Task: estimate the PET-OMat-S (machine-learned potential) result for CsLiTe (#62) (remark: without LO-TO splitting).
Answer: ω_max(Γ) 372 cm⁻¹

Q: What does PBEsol give for Ge₃Si₇ (#119)?
A: The shear sound speed (polycrystalline) is 4.192 km/s and the θD^el is 502.3 K.

Task: estimate the CHGNet 0.3.0 (machine-learned potential) result for CsKH2I4 (I422) (at 0.5 GPa) (remark: without LO-TO splitting).
Answer: ω_max(Γ) 372 cm⁻¹

Q: What does LDA give for InAl₂AsP₂ (#156)?
A: The V/N is 22.3 Å3/atom.

Q: What does PBEsol+DMFT give for A15 Fe (Pm-3n) (-1.2% biaxial strain in the (001) plane)?
A: The largest long-lived d-shell local moment in the paramagnetic state is 1.781 μ_B, the largest unscreened (instantaneous) d-shell local moment is 2.375 μ_B and the m*/m_band is 4.285.

Task: estimate the PBEsol result for HgZn₃Te₄ (#160) (remark: doubtful).
Answer: c-axis lattice thermal conductivity at room temperature 1.524 W m-1 K-1

Q: What does PBEsol+U give for Cs₄RbCuO₂Te (#123) ([110]–[001] shear strain: +3.38%)?
A: The energy difference ΔE with respect to the unstrained lattice is 0.575 meV per atom and the τ_shear is 0.153 GPa.

Q: What does r2SCAN give for Ruddlesden–Popper K₂SrTa₂O₇?
A: The computed band gap is 2.61 eV.
In experiments on it, the optical gap is 3.8 eV (roughly, at an unstated temperature, by diffuse reflectance, on a powder).